DFT results

Nb3Ni2 (space group I4/mmm), on the lattice of Nb3Pd2 / LDA / calculated E$_{g}$: 0.00 eV
cadmoselite (CdSe), under +2.25% shear between [1$\bar{1}$00] and [0001] / mBEEF / calculated E$_{g}$: 1.24 eV; vs lab value: unstrained CdSe (wurtzite, P63mc): band gap 1.73 eV
Cs$_{2}$Al$_{2}$As$_{2}$S (space group C2/m) / WC / calculated E$_{g}$: 1.57 eV
ZrAgInAl (space group Pmmm) / optB88-vdW / calculated E$_{g}$: 0.00 eV
alpha-Al$_{4}$SiC$_{4}$, [1$\bar{1}$00] axis strained by +3%, remaining dimensions unchanged / rMGGAC / calculated E$_{g}$: 1.53 eV; vs lab value: unstrained Al4SiC4 (hexagonal wurtzite-type Al4SiC4, P63mc): band gap 2.5 eV (phase modulated spectroscopic ellipsometry)
BiSeBr (space group P21/m), +3.38% shear strain between [010] and [100] / B3LYP / calculated E$_{g}$: 2.30 eV; vs lab value: unstrained BiSeBr (Pnma): optical gap 1.5 eV (light polarised E parallel to c)
H (space group Pa-3), at 1 GPa / PBEsol+D3 / calculated E$_{g}$: 7.85 eV; vs lab value: H2 (solid, P63/mmc) at ambient pressure: band gap 15.0 eV (solid molecular hydrogen)
Nb$_{2}$Pt (space group I4/mcm), under biaxial strain of +1.6% in the (001) plane, other dimensions fixed / MS-PBEl / calculated E$_{g}$: 0.00 eV; vs lab value: unstrained Nb2Pt (P42/mnm): band gap 0 eV (a metal, no gap)
Hf$_{2}$NbRh$_{6}$Zn$_{3}$ (space group Immm), [010] axis strained by -2.25%, remaining dimensions unchanged / PBEsol+DMFT / calculated E$_{g}$: 0.00 eV
NbPt$_{2}$ (space group I4/mmm) / TPSS / calculated E$_{g}$: 0.00 eV
Sn5Ge4Si3 (space group P3m1) / vdW-DF-cx / calculated E$_{g}$: 0.00 eV
Sc$_{2}$ZrN$_{2}$ (space group R$\bar{3}$m) / HSE06 / calculated E$_{g}$: 0.00 eV
Ag2GaBSSe3 (space group P1), +1% biaxial strain in the (001) plane / DD-RSH-CAM / calculated E$_{g}$: 2.48 eV
Mg$_{2}$SiS$_{4}$ (space group I$\bar{4}$2m) / HSE06 / calculated E$_{g}$: 4.77 eV
TaNbSb$_{2}$O$_{10}$ (space group Amm2) / HSE06 / calculated E$_{g}$: 4.92 eV
Sb4Se3 (space group Pnma), at 1 GPa / N12-SX / calculated E$_{g}$: 1.53 eV